{"compound": "Cu3Rh3S8", "space_group": "#166", "method": "DFT (r2SCAN)", "a [Å]": 6.938, "c-axis lattice parameter [Å]": 16.91}
{"compound": "GaIn6Sn2", "space_group": "#12", "method": "DFT (r2SCAN)", "a [Å]": 12.93, "lattice parameter b [Å]": 3.490, "c-axis lattice parameter [Å]": 10.60}
{"compound": "TiAl3-type InPd3", "system": "Ni(Pd) (site 1 of 2), 1 in 24", "method": "DFT (r2SCAN)", "a [Å]": 4.119, "c-axis lattice parameter [Å]": 7.478, "mean dopant–neighbour distance over the 12 closest atoms [Å]": 2.784, "ΔV_atom/V_atom [%]": -0.777}
{"compound": "N2PbTi4Zn", "space_group": "#187", "method": "r²SCAN+rVV10", "a [Å]": 3.088, "c-axis lattice parameter [Å]": 13.46}
{"compound": "orthorhombic silicon(IV) sulfide", "method": "r²SCAN+D3(BJ)", "a [Å]": 5.502, "lattice parameter b [Å]": 9.592, "c-axis lattice parameter [Å]": 5.517, "lab value": "a = 5.564 Å (structure determination, on the paper's own axes)"}
{"compound": "strontium aluminum niobate", "space_group": "#87", "method": "DFT (PBEsol)", "a [Å]": 5.486, "c-axis lattice parameter [Å]": 7.774}
{"compound": "Br6Cs2HgPt", "space_group": "#139", "method": "DFT (r2SCAN)", "a [Å]": 7.944, "c-axis lattice parameter [Å]": 11.18, "theoretical density [g/cm^3]": 5.373, "average nearest-neighbor distance [Å]": 2.775, "shortest nearest-neighbor distance [Å]": 2.460}
{"compound": "CHfW", "space_group": "#157", "system": "Nb(W), 16.7% Nb", "method": "DFT (r2SCAN)", "a [Å]": 5.428, "c-axis lattice parameter [Å]": 4.980, "mean dopant–neighbour distance over the 3 closest atoms [Å]": 2.192, "ΔV_atom/V_atom [%]": 1.227}
{"compound": "AlIrMgZr", "space_group": "#216", "method": "DFT (r2SCAN)", "a [Å]": 6.420, "theoretical density [g/cm^3]": 8.403, "average nearest-neighbor distance [Å]": 2.780, "shortest nearest-neighbor distance [Å]": 2.780}
{"compound": "InGaAlAs3", "space_group": "P3m1", "method": "DFT (r2SCAN)", "a [Å]": 4.113, "c-axis lattice parameter [Å]": 10.09}
{"compound": "Ba4Ca3Sr", "space_group": "#123", "system": "Na(Sr), 1 in 4", "method": "DFT (r2SCAN)", "a [Å]": 6.819, "c-axis lattice parameter [Å]": 9.592, "mean dopant–neighbour distance over the 8 closest atoms [Å]": 4.087, "ΔV_atom/V_atom [%]": -0.635}
{"compound": "3R-CuO2Sc", "system": "Ge(Cu), 1 in 7", "method": "DFT (r2SCAN)", "a [Å]": 3.195, "c-axis lattice parameter [Å]": 17.32, "mean dopant–neighbour distance over the 2 closest atoms [Å]": 2.070, "ΔV_atom/V_atom [%]": 0.354}
{"compound": "SrSnO3", "space_group": "Cmcm", "method": "DFT (r2SCAN)", "a [Å]": 3.187, "lattice parameter b [Å]": 10.78, "c-axis lattice parameter [Å]": 7.706}
{"compound": "Al3LaO12Sr3Ta", "space_group": "#38", "system": "Ga(Al) (site 2 of 2), 1 in 6", "method": "DFT (r2SCAN)", "a [Å]": 3.893, "lattice parameter b [Å]": 10.90, "c-axis lattice parameter [Å]": 10.93, "mean dopant–neighbour distance over the 6 closest atoms [Å]": 1.971, "ΔV_atom/V_atom [%]": 0.961}
{"compound": "rock salt neptunium monoarsenide", "method": "DFT (PBEsol)", "a [Å]": 5.721, "lab value": "a = 5.822 Å (diffraction)"}
{"compound": "F6InTiTl", "space_group": "#8", "method": "DFT (r2SCAN)", "a [Å]": 9.669, "lattice parameter b [Å]": 6.195, "c-axis lattice parameter [Å]": 4.932, "theoretical density [g/cm^3]": 5.412, "average nearest-neighbor distance [Å]": 2.048, "conventional unit cell angle β [deg]": 92.30}
{"compound": "Hg2SeTe3Zn2", "space_group": "#160", "system": "Cl(Se), 1 in 4", "method": "DFT (r2SCAN)", "a [Å]": 4.481, "c-axis lattice parameter [Å]": 43.22, "mean dopant–neighbour distance over the 4 closest atoms [Å]": 3.062, "ΔV_atom/V_atom [%]": 2.902}
{"compound": "Al2CoHf2Ir2Ni", "space_group": "#115", "method": "DFT (PBEsol)", "a [Å]": 4.352, "c-axis lattice parameter [Å]": 6.174}
{"compound": "TeV3", "space_group": "#223", "system": "Se(Te), 1 in 8", "method": "DFT (r2SCAN)", "a [Å]": 4.861, "mean dopant–neighbour distance over the 12 closest atoms [Å]": 2.664, "ΔV_atom/V_atom [%]": -1.328}
{"compound": "Pt5S8Se2", "space_group": "#164", "system": "Sb(S) (site 1 of 4), 1 in 24", "method": "r²SCAN+D3(BJ)", "a [Å]": 3.609, "c-axis lattice parameter [Å]": 25.16, "mean dopant–neighbour distance over the 3 closest atoms [Å]": 2.594, "ΔV_atom/V_atom [%]": -0.697}
{"compound": "PbSnTe2", "space_group": "#38", "system": "Al(Sn), 1 in 6", "method": "r²SCAN+rVV10", "a [Å]": 4.548, "lattice parameter b [Å]": 4.500, "c-axis lattice parameter [Å]": 12.72, "mean dopant–neighbour distance over the 5 closest atoms [Å]": 2.800, "ΔV_atom/V_atom [%]": -0.762}
{"compound": "GaMg5Sn", "space_group": "#123", "method": "DFT (r2SCAN)", "a [Å]": 4.649, "c-axis lattice parameter [Å]": 7.135}
{"compound": "Al3N5Sc3Si", "space_group": "#8", "system": "close pair", "method": "DFT (PBEsol)", "a [Å]": 11.20, "lattice parameter b [Å]": 6.326, "c-axis lattice parameter [Å]": 9.997, "shortest Si–Si distance [Å]": 2.312}
{"compound": "C5NbTa2Ti2", "space_group": "#166", "system": "Mg(Ti), 1 in 8", "method": "DFT (r2SCAN)", "a [Å]": 3.133, "c-axis lattice parameter [Å]": 38.28, "mean dopant–neighbour distance over the 6 closest atoms [Å]": 2.259, "ΔV_atom/V_atom [%]": 0.594}